Calculated properties

In the lab, (PCl4)(ICl2) (P-421m) shows a density of 2.53 g/cm³ (tetragonal, single crystal, X-ray density from lattice constants, X-ray diffraction). We ran r2SCAN+rVV10 on tetragonal (PCl4)(ICl2) in P-421m and found that its density is 2.56 g/cm³, its energy above competing phases is -19 meV/atom and its cohesive energy is 2.32 eV/atom.
When cubic Ti4MoAl3 in Im-3m is calculated with GGA-PBE, the net moment is 0.0 μB/atom.
We ran r²SCAN on hexagonal Cs2OsO4 in P63/mcm and found that its density is 6.07 g/cm³, its energy above competing phases is -16 meV/atom and its cohesive energy is 4.52 eV/atom.
When orthorhombic CsTlBaTe3 in Cmcm is calculated with r²SCAN, the volume is 46 Å³/atom.
We ran r2SCAN linear response on CsMnScTe3 in Cmcm and found that its magnon bandwidth by linear response is 31 meV, its Curie-Weiss temperature by linear response is -306 K and its magnon speed by linear response is 20.0 km/s.
When Ba2RuH6 in Fm-3m is calculated with GGA-PBE, the energy of formation is -0.6 eV/atom.
In the lab, Sr2ScOsO6 (P21/c) shows an ordered moment of 1.6 μB (powder, for Os, neutron diffraction). We ran GGA-PBE on tetragonal Sr2ScOsO6 in I4/m and found that its largest atomic moment is 1.20 μB, its magnetisation is 0.00 T, its size of the spin polarisation at Fermi level is 0.0 % and its lead of parallel spins over the best other order is -131 meV per magnetic atom.
We ran GGA-PBE on orthorhombic KBi2OF5 in Cccm and found that its density is 6.29 g/cm³, its energy above competing phases is 28 meV/atom and its cohesive energy is 3.95 eV/atom.
We ran HSE on orthorhombic LuWN3 in Pna21 and found that its calculated band gap is 2.3 eV.
When monoclinic Cs2GaBi in C2/c is calculated with GGA-PBE, the volume is 49 Å³/atom.
When Sr2MnWO6 (P21/c) is measured, the volume is 12.92 Å³/atom (diffraction). We ran r²SCAN on monoclinic Sr2MnWO6 in C2/c and found that its volume is 13 Å³/atom.
We ran r2SCAN+U+rVV10 on monoclinic WTcCl7 in C2/m and found that its density is 4.03 g/cm³ and its energy above competing phases is 3 meV/atom.
When rhombohedral Sr2ReTcO6 in R-3 is calculated with r²SCAN, the energy of formation is -2.4 eV/atom.
In experiments on CrNbF6 (I4/mmm), the volume is 16.22 Å³/atom (293 K, diffraction). When triclinic CrNbF6 in P-1 is calculated with r2SCAN+U, the volume is 14 Å³/atom.
We ran r²SCAN on rhombohedral IrO3 (iridium trioxide) in R-3c and found that its density is 9.37 g/cm³, its energy above competing phases is 110 meV/atom, its cohesive energy is 4.52 eV/atom and its states at Fermi level is 0.44 per eV per atom.
In the lab, LiRhF6 (R-3) shows a volume of 12.33 Å³/atom (diffraction). We ran GGA-PBE on rhombohedral LiRhF6 in R-3 and found that its volume is 14 Å³/atom.
When Tm2NiSiO6 in P21/c is calculated with GGA-PBE (remark: 4f moments left out), the largest atomic moment is 1.55 μB, the magnetisation is 0.23 T and the lead of parallel spins over the best other order is 0.0 meV per magnetic atom.
When tetragonal ZrNi4P2 in P42/mnm is calculated with r²SCAN, the density is 7.64 g/cm³, the energy above competing phases is -22 meV/atom, the cohesive energy is 5.29 eV/atom and the states at Fermi level is 0.82 per eV per atom.
We ran r²SCAN on tetragonal BaPt4B4 in I4/m and found that its density is 12.50 g/cm³, its cohesive energy is 5.96 eV/atom and its states at Fermi level is 0.185 per eV per atom.
We ran r²SCAN on rhombohedral Ca2MgAu3 in R-3m and found that its calculated band gap is 0.0 eV.
When La5CuS4 in Cm is calculated with r²SCAN, the net moment is 0.0 μB/atom.
We ran r²SCAN on rhombohedral CaYTi2O6 in R3 (spin polarisation off) and found that its volume is 12 Å³/atom.
We ran GGA-PBE on perovskite-type CeRh3B and found that its net moment is 0.0 μB/atom.
We ran r²SCAN on AuNbS2 in P63/mmc and found that its net moment is 0.0 μB/atom.